Simulation summary

When Na3TaO4 (space group C2/m) is calculated with HSE06 hybrid DFT, the computed band gap is 6.35 eV.

We ran r2SCAN+rVV10 on Y$_2$NI$_2$ (space group #164) and found that its computed band gap is 0.00 eV.

We ran r2SCAN meta-GGA on AuSrSb (space group #194) and found that its computed band gap is 0.00 eV.

We ran HSE06 hybrid DFT on In2Sb(PO4)3 (space group P63) and found that its computed band gap is 5.20 eV.

We ran HSE06 hybrid DFT on MoBi$_2$O$_6$ (space group #41) and found that its computed band gap is 3.19 eV. Experiment gives MoBi2O6 (Aurivillius layered, Pca21) a band gap of 2.72 eV (powder, 300 K, UV-Vis diffuse reflectance).

We ran DD-r2SCANH with spin-orbit coupling on WSnO$_4$ (space group #59) and found that its computed band gap is 4.89 eV. In experiments on WSnO4 (β, cubic, P213), the band gap is 2.6 eV.

When PbMg$_2$P$_2$ (space group #164) is calculated with HSE06 hybrid DFT, the computed band gap is 0.90 eV.

We ran DFT (PBEsol) on Pt$_2$ScCa (space group #225) and found that its computed band gap is 0.00 eV.

When C54 TiSi2 (space group Fddd) is calculated with rev-vdW-DF2, the computed band gap is 0.00 eV. When TiSi2 (Fddd) is measured, the band gap is 0 eV (a metal, no gap).

When WSCl$_4$ (space group #2) is calculated with r2SCAN+D4, the computed band gap is 2.06 eV.

When Ti$_2$SrBaO$_6$ (space group #8) is calculated with evGW0, the computed band gap is 4.42 eV. Experiment gives Ba0.5Sr0.5TiO3 (alloy, Pm-3m) an optical gap of 3.96 eV (film).

We ran HSE06 hybrid DFT on RbCdP (space group P63/mmc) and found that its computed band gap is 0.89 eV.

We ran r2SCAN+rVV10 on Nd$_2$Sb$_3$Te (space group #99) (remark: 4f levels left out) and found that its computed band gap is 0.00 eV.

We ran HSE06 hybrid DFT on SrHgTeS (space group Cmc21) and found that its computed band gap is 1.32 eV.

We ran HSE06 hybrid DFT on AuInCl4 (space group C2/c) and found that its computed band gap is 2.54 eV.

We ran GW (G0W0@r2SCAN) on ordered Sn$_{0.5}$Ge$_{0.5}$Te (space group #8) (start: r²SCAN) and found that its computed band gap is 0.67 eV.

When NbCu$_2$NaS$_4$ (space group #111) is calculated with DD-r2SCANH with spin-orbit coupling, the computed band gap is 3.26 eV.

We ran HSE06 hybrid DFT on β-BaB$_2$O$_4$ and found that its computed band gap is 6.54 eV. When it is measured, the band gap is 6.2 eV (β, single crystal, 298 K, direct).

We ran vdW-DF3-opt2 on MoTaTe (space group #129) and found that its computed band gap is 0.00 eV.

We ran HSE06 hybrid DFT on TaLuN$_2$ (space group #194) and found that its computed band gap is 0.19 eV.

When Rb7Ag3W2O8 (space group Cm) is calculated with HSE06 hybrid DFT, the computed band gap is 1.14 eV.

When LaP$_3$O$_9$ (space group #20) is calculated with HSE06 hybrid DFT, the computed band gap is 7.51 eV.

When Li5Au5Zn6Al4 (space group I4) is calculated with r2SCAN meta-GGA, the computed band gap is 0.00 eV.

When Sn2(BF4)IF2 (space group P1) is calculated with DD-r2SCANH with spin-orbit coupling, the computed band gap is 4.64 eV.